sX-LDA gives GaAl$_{2}$Sb$_{3}$ (space group I-4m2, No. 119) an atomic volume of 27.9 Å³/atom.

PET-OMat-S (machine-learned potential) gives In$_{2}$Al$_{3}$P$_{2}$Sb$_{3}$ (space group R3m, No. 160) (0.5 GPa) an atomic volume of 28.3 Å³/atom.

AM05 gives Sn$_{7}$Ge (space group I-42m, No. 121) an atomic volume of 25.8 Å³/atom.

WC predicts that YNiIn (space group P-62m) has an atomic volume of 19.3 Å³/atom.

r2SCAN gives CdO (cadmium oxide) (space group Fm-3m, No. 225) an atomic volume of 13.0 Å³/atom. Experiment gives it a volume of 12.94 Å³/atom (diffraction).

PET-OMat-S (machine-learned potential) predicts that Na2ZnSiTe4 (space group I-4) has an atomic volume of 34.1 Å³/atom.

r2SCAN+D3(BJ) predicts that 3R-tungsten disulfide (-1.2% (0001) biaxial strain) has an atomic volume of 17.6 Å³/atom. Experimentally, unstrained WS2 (R3m) has a volume of 17.74 Å³/atom (diffraction).

optB88-vdW predicts that K$_{2}$AuCl$_{4}$ (space group P4/mmm, No. 123) has an atomic volume of 28.8 Å³/atom.

PBEsol+SOC predicts that zincblende aluminum antimonide (-1% (111) biaxial strain) has an atomic volume of 28.9 Å³/atom. In experiments on unstrained AlSb (F-43m), the volume is 28.86 Å³/atom (diffraction).

PET-OMat-S (machine-learned potential) gives Al$_{4}$P$_{3}$Sb (space group I-42m, No. 121) an atomic volume of 22.9 Å³/atom.

SevenNet-l3i5 (machine-learned potential) predicts that LaCo$_{2}$Ge$_{2}$ (space group I4/mmm, No. 139) has an atomic volume of 17.3 Å³/atom.

PBEsol predicts that NbO10P2Sb (space group P4mm) has an atomic volume of 11.7 Å³/atom.